Simulation summary

compound & space group & case & experimental value & theory & remark & result \\
\hline
orthorhombic TaW$_{5}$ & No. 65 & -2.4% uniaxial strain along [001] & - & PBEsol & without LO-TO splitting & highest phonon wavenumber at q = 0 (without LO–TO splitting) 232 cm-1 \\
Mg2PbSiSb4 & I-4 & +1.6% biaxial strain in the (001) plane & - & PET-MAD-S 1.6+D3(BJ) (machine-learned potential) & - & E$_{strain}$ 2.507 meV per atom; mean in-plane stress (negative in compression) 0.762 GPa \\
orthorhombic Ca$_{2}$CuO$_{3}$ (dicalcium cuprate) & No. 71 & -3% uniaxial strain along [100], other dimensions held & - & mTASK & - & N(E) within ~0.2 eV of E$_{F}$ 0.105 states/eV per atom \\
monoclinic NSbTe & No. 14 & - & - & rVV10 & - & conduction-band effective mass 0.66 m_0 \\
hexagonal MgCN$_{2}$ (magnesium cyanamide) & No. 194 & - & - & HSE06 & - & calculated lowest direct bandgap 5.371 eV \\
tetragonal GaIn$_{2}$N$_{4}$Y & No. 111 & - & - & optB86b-vdW & - & conduction-band effective mass 0.15 m_0 \\
trigonal C$_{4}$Hf$_{2}$MoSi & No. 156 & +1.5% uniaxial strain along [1-100] & - & r2SCAN & - & calculated band-gap energy 0.00 eV \\
tetragonal As$_{5}$GaIn$_{4}$ & No. 82 & - & - & r2SCAN & - & density ρ 5.509 g cm⁻³; average nearest-neighbor distance 2.552 Å; a 9.511 Å; unit-cell parameter c 6.021 Å; average nearest-neighbor distance at the 4-coordinate As site 2.608 Å \\
orthorhombic AgNa$_{2}$P & No. 63 & - & - & evGW0@r²SCAN & - & calculated band-gap energy 1.15 eV \\
trigonal Cs$_{2}$ZrBr$_{6}$ (cesium zirconium bromide) & No. 164 & - & Cs2ZrBr6 (Fm-3m): optical gap = 3.76 eV (nanostructure, UV-visible absorption onset) & HSE06 & - & calculated band-gap energy 3.94 eV \\
tetragonal BeCaN$_{4}$Si$_{2}$ & No. 82 & - & - & PBEsol+U & - & mean high-frequency relative permittivity 5.164; static refractive index n(0) averaged over directions 2.272; double refraction (n$_{e}$ − n$_{o}$) -0.011 \\
orthorhombic Cs$_{2}$FH$_{2}$I$_{3}$ & No. 42 & - & - & PBEsol & - & orientationally averaged effective hole mass (harmonic average) 0.744 m_0 \\
monoclinic CaLaO$_{6}$TaZn & No. 8 & - & - & PBEsol & - & minimum optical phonon frequency ω$_{min}$ at the Γ point (imaginary modes negative) 52.27 cm-1; mean high-frequency relative permittivity 4.914; static refractive index n(0) averaged over directions 2.217 \\
trigonal MgS$_{3}$Se$_{3}$Zn$_{5}$ & No. 156 & +1.2% biaxial strain in the (0001) plane & - & HSE06 & - & calculated band-gap energy 2.78 eV \\
triclinic Br$_{2}$Cu$_{2}$HgI$_{2}$ & No. 1 & - & - & WC & - & orientationally averaged effective hole mass (harmonic average) 0.567 m_0; G$_{Hill}$ 7.08 GPa; Young's modulus E in the Hill approximation 19.05 GPa; polycrystalline Poisson's ratio ν (Hill average) 0.344; longitudinal wave velocity of the polycrystalline aggregate 2.235 km s⁻¹ \\
tetragonal Hf$_{3}$Si$_{2}$ & No. 127 & -1% biaxial strain in the (110) plane & - & MACE-MPA-0 (machine-learned potential) & without LO-TO splitting & highest phonon wavenumber at q = 0 (without LO–TO splitting) 354 cm-1 \\
BaScAgTe3 & Cmcm & - & - & r²SCAN+D3(BJ)-ATM & - & calculated band-gap energy 0.66 eV \\
AgYSSe & R3m & - & - & LDA & - & calculated band-gap energy 1.58 eV \\
double perovskite barium zinc tungstate & - & - & volume = 13.37 Å³/atom (diffraction) & r²SCAN+SOC & - & V/N 13.4 Å^3/atom \\
NbW4Mo & C2/m & - & - & TPSS & - & N(E) within ~0.2 eV of E$_{F}$ 0.400 states/eV per atom \\
tetragonal AuCd$_{2}$GaTe$_{4}$ & No. 121 & - & - & SevenNet-0 (machine-learned potential) & without LO-TO splitting & highest phonon wavenumber at q = 0 (without LO–TO splitting) 167 cm-1 \\
orthorhombic Ba$_{2}$O$_{3}$Sr & No. 71 & +3% uniaxial strain along [010], other dimensions held & - & HSE06 & - & calculated band-gap energy 3.76 eV \\
Au2ZnGeS4 & I-42m & - & - & PBEsol & - & minimum optical phonon frequency ω$_{min}$ at the Γ point (imaginary modes negative) -40.12 cm-1 \\
monoclinic CClO$_{2}$Sn & No. 12 & - & - & PBEsol & - & calculated band-gap energy 2.20 eV \\